Calculated properties

formula  space group  system  observed  functional  result
NaLa$_{3}$RuO$_{6}$  #167  -  -  PBEsol  calculated smallest valence-to-conduction band separation at the same k-point 1.64 eV
NiIn$_{2}$O$_{4}$  #91  -  -  r2SCAN+U  shear modulus 52 GPa; E 142 GPa
Pb7Bi4Te11Se2  P-1  temperature: 600, bands: hse06, doping: 19  -  Boltzmann transport in two models of scattering (r2SCAN's bands fitted to HSE06's, with spin-orbit coupling)  two-signed Seebeck coefficient at 600 K -145 uV/K
Cs5RbIn2Bi2As2  C2  (001) surface  -  r2SCAN+rVV10  surface energy γ 0.17 J/m²
ZnGa$_{5}$Ge$_{2}$N$_{8}$  #111  spin-orbit: if heavy  -  r²SCAN  r2SCAN electron-phonon resistivity at 300 K in the lowest-resistivity direction, including any SOC correction 36.82 μΩ cm; ρ$_{max}$/ρ$_{min}$ over directions (r2SCAN, SOC-corrected where applicable) 2.14; r2SCAN Ziman electron-phonon resistivity at 77 K, SOC-corrected where applicable 4.20 μΩ cm; temperature coefficient of the phonon-limited resistivity at 300 K 0.444 % per K; Drude relaxation time at 300 K (r2SCAN, with any spin-orbit correction) 12.3 fs; r2SCAN plasma energy including any spin-orbit correction 2.99 eV
CaPbZrTiO$_{6}$  #4  -  -  r2SCANh  net magnetic moment μ 0.00 μB/atom
ZnSi3P2  I-4m2  temperature: 300  -  HSE06  BTE-predicted c-direction phonon thermal conductivity κ$_{ph}$ at 300 K in HSE06 28.07 W/(m K); relative increase in HSE06 κ$_{ph}$ at T = 300 K with all elements monoisotopic 5.0 %
rock-salt nickel oxide  -  -  bulk modulus = 199 GPa (powder, high-pressure X-ray diffraction)  r2SCAN+U+rVV10  K$_{0}$ 219 GPa